formula, space group, functional, result, expt.
EuPt2, P63/mmc, DFT (r2SCAN), density ρ 15.41 g/cc; decomposition energy (negative if stable) 67 meV per atom; cohesive energy of the solid 5.51 eV atom⁻¹; density of states at the Fermi level 0.87 per eV per atom, -
KFeF5, C2/c, r²SCAN+U, density ρ 3.10 g/cc; decomposition energy (negative if stable) -6 meV per atom, -
tetragonal ZrHg3SnTe, P4/nmm, DFT (r2SCAN), E_form -0.4 eV atom⁻¹, -
Na2MnSnSe4, I-4, hybrid DFT (HSE06), theoretical minimum direct energy gap 2.34 eV, -
hexagonal LiPd, P-6m2, DFT (PBE), mean atomic volume 14 Å³ per atom, volume 13.70 Å³/atom (diffraction)
orthorhombic BaInS2Cl, C2221, r²SCAN+rVV10, net magnetic moment μ 0.0 Bohr magnetons per atom, -
PdHgPb, I4/mmm, DFT (r2SCAN), density ρ 11.94 g/cc; decomposition energy (negative if stable) 0 meV per atom; cohesive energy of the solid 2.67 eV atom⁻¹; density of states at the Fermi level 0.35 per eV per atom, -
orthorhombic YOsIrB2, Fdd2, DFT (r2SCAN), density ρ 11.22 g/cc; decomposition energy (negative if stable) -30 meV per atom; cohesive energy of the solid 7.07 eV atom⁻¹; density of states at the Fermi level 0.21 per eV per atom, -